DFT results

Nb2Co3Cu (R-3m) (+1% biaxial strain in the (10-10) plane) was studied in GGA-PBEsol, where its volume equals 13 Å³/atom.

BaMgCu2P2 (P-3m1) was studied in GGA-PBEsol, where its volume equals 18 Å³/atom.

tetragonal LiO2Y was studied in GGA-PBEsol, where its volume equals 13 Å³/atom. Experiment gives LiO2Y (P21/c) a volume of 12.87 Å³/atom (diffraction).

O2Si (#19) (under biaxial strain of -1% in the (010) plane) was studied in non-SCC DFTB (tight binding), where its volume equals 13 Å³/atom. Experiment gives unstrained O2Si (P3221) a volume of 12.56 Å³/atom (diffraction).